Calculated properties

B2 CoSi / PBEsol / DOS within ~0.2 eV of E_F 0.880 states/eV per atom / DOS spin polarization near E_F -54.91 % / largest atomic spin magnetic moment 0.506 Bohr magnetons / relative energy vs. the P213 polymorph 208.4 meV per atom
ZrMoS4 (#187), +0.8% uniaxial strain parallel to [0001] / PBE+D3(BJ) / V/N 19.5 Å^3/atom
Hf2ZrNbO8 (#38) / PBEsol / V/N 10.8 Å^3/atom
SrPbTi2O6 (P4/mmm), at 12 GPa / WC / theoretical E_g^dir 2.149 eV
Sc2In2YN5 (#44) / LDA / CBM effective mass 0.26 m_e
CsVAs2Te7 (#5) / r2SCAN (remark: doubtful: it includes the strain energy of another functional's geometry) / formation enthalpy -0.26 eV per atom
Cu2NiSn (#38) / PET-OMAD-S (machine-learned potential) / V/N 13.3 Å^3/atom; vs expt.: Cu2NiSn (Fm-3m): volume = 13.26 Å³/atom (diffraction)
gamma′-TiCo3 / PET-OMat-S (machine-learned potential) / V/N 11.4 Å^3/atom; vs expt.: volume = 11.80 Å³/atom (diffraction)
marcasite-type RuSb2 (Pnnm), +2.4% biaxial strain in the (001) plane / PET-MAD-S 1.6+D3(BJ) (machine-learned potential) (remark: without LO-TO splitting) / ω_max(Γ) 222 cm^-1
Cs2GeI6 (#225) / SevenNet-0 (machine-learned potential) / min. optical phonon freq. at Γ (imag. as negative) 16.97 cm^-1
Nb5V2Ni6 (#166) / PBE / cell length a 4.875 angstrom / cell parameter along the c axis 26.44 angstrom
CsCl-type KI, +0.8% isotropic strain within the (110) plane / PBEsol / V/N 38.2 Å^3/atom; vs expt.: unstrained KI (Fm-3m): volume = 44.09 Å³/atom (diffraction)
Ba2ZrTiO6 (#225), +3% [001] uniaxial strain, lateral dimensions fixed / LDA / CBM effective mass 0.59 m_e
PtTe2 (#164) / LDA / DOS within ~0.2 eV of E_F 0.422 states/eV per atom
In2SbBi (#99) / r2SCAN (remark: doubtful) / DOS within ~0.4 eV of E_F 0.244 states/eV per atom
Sr2Ag2AsBi (P-6m2) / PBE (remark: doubtful) / DOS within ~0.2 eV of E_F 0.056 states/eV per atom
Ni4GeSi3 (#146), +2.4% biaxial (0001) strain at constant perpendicular cell length / rVV10 / theoretical band-gap energy 0.00 eV
MgCu2-type ZrW2 / PW91 / V/N 18.8 Å^3/atom; vs expt.: volume = 18.36 Å³/atom (diffraction)
BaAgAs (P63/mmc), -1.5% uniaxial strain along [0001] / TPSS / E_strain 1.072 meV per atom / longitudinal stress in uniaxial tension (+) or compression (−) -0.775 GPa
wurtzite AlAs (P63mc), -2% biaxial strain in the (10-10) plane / GFN1-xTB (tight binding) / min. optical phonon freq. at Γ (imag. as negative) 25.95 cm^-1
NaLiSc2Te4 (P4/mmm) / rev-vdW-DF2 / V/N 26.3 Å^3/atom
Ni2CuAl3 (P4mm), +2.4% uniaxial strain along [001] / PBEsol / cell length a 2.997 angstrom / cell parameter along the c axis 8.338 angstrom / ρ_calc 5.804 g/cm^3 / ⟨d_NN⟩ 2.450 angstrom / shortest Ni–X distance (X in the first shell) 2.384 angstrom / average lateral strain -0.811 %
cassiterite (SnO2), +1.5% [100] uniaxial strain, lateral dimensions fixed / HSE06 / theoretical band-gap energy 2.68 eV; vs expt.: unstrained SnO2 (P42/mnm): band gap = 3.6 eV (300 K, optical)
GeSiO4 (#113), +2% isotropic strain within the (001) plane / HSE06@PBE / theoretical band-gap energy 4.73 eV